Computed values

We ran DFT-HSE06 on rhombohedral Hg1 Mg4 Se2 Te3 [R3m, No. 160] (-1.6% axial strain in the [11-20] direction) and found that its theoretical E$_{g}$^dir is 1.483 eV and its hole conductivity effective mass (directional harmonic mean) is 0.307 m_0. We ran SCC-DFTB+LJ (tight binding) on monoclinic C$_{10}$H$_{18}$ [P2$_{1}$/c, No. 14] and found that its theoretical E$_{g}$^dir is 12.09 eV. We ran DFT-PBEsol on orthorhombic ordered Cd$_{0.75}$Hg$_{0.25}$S [Pmm2, No. 25] and found that its theoretical E$_{g}$^dir is 0.559 eV. We ran DFT-HSE06 on orthorhombic Pb6 S2 Se1 Te3 [Pmmm, No. 47] ((001) in-plane biaxial strain of +0.75%) and found that its theoretical E$_{g}$^dir is 0.439 eV, its elastic strain energy is 0.993 meV per atom and its half-trace of the in-plane stress tensor (compression negative) is 0.670 GPa. We ran DFT-HSE06 on tetragonal Ba1 Bi1 Cd1 F1 [P4/nmm, No. 129] (keeping the BaMgBiF lattice) and found that its theoretical E$_{g}$^dir is 0.855 eV. We ran DFT-HSE06 on tetragonal Cd1 Mg1 S4 Zn2 [I-42m, No. 121] ((001) in-plane biaxial strain of +1.5%) and found that its theoretical E$_{g}$^dir is 3.113 eV, its hole conductivity effective mass (directional harmonic mean) is 0.623 m_0, its elastic strain energy is 1.986 meV per atom and its half-trace of the in-plane stress tensor (compression negative) is 1.019 GPa. We ran HSE06+D3(BJ) on orthorhombic Ag1 O7 S2 Ta1 [Cmcm, No. 63] ((100) in-plane biaxial strain of +1.6%) and found that its theoretical E$_{g}$^dir is 3.646 eV. We ran DFT-HSE06 on monoclinic Ca1 S2 [C2/c, No. 15] and found that its theoretical E$_{g}$^dir is 2.414 eV. When trigonal Ag1 Ga1 Se2 [P3m1, No. 156] is calculated with DFT-HSE06, the theoretical E$_{g}$^dir is 1.136 eV. As measured, Ag1 Ga1 Se2 (I-42d) has a band gap of 1.8 eV (powder, optical band gap). We ran BLYP on CsKInBi [R3m] and found that its theoretical E$_{g}$^dir is 0.715 eV. We ran DFT-HSE06 on trigonal ordered Mg$_{0.5}$Cd$_{0.5}$S [P3m1, No. 156] and found that its theoretical E$_{g}$^dir is 3.035 eV and its hole conductivity effective mass (directional harmonic mean) is 0.578 m_0. We ran DFT-HSE06 on tetragonal Cd1 Ge1 O4 Tl2 [I-4, No. 82] (remark: doubtful: it relaxed to a cell whose proportions differ from the given one's by over 8%) and found that its theoretical E$_{g}$^dir is 3.171 eV.